compound; space group; method; V/N [Å³ per atom]; experimental value
ordered InSe₀.₅S₀.₅; P6̄m2; vdW-DF-C09; 27.6; -
lanthanum cobaltite; Imma; GGA-PBEsol; 11.0; LaCoO3 (Pm-3m): volume 11.15 Å³/atom (diffraction)
Ba4PdO6; R-3c; MACE-MPA-0 (machine-learned potential); 18.1; -
CdN₄; C2/m; GGA-PBEsol; 10.8; -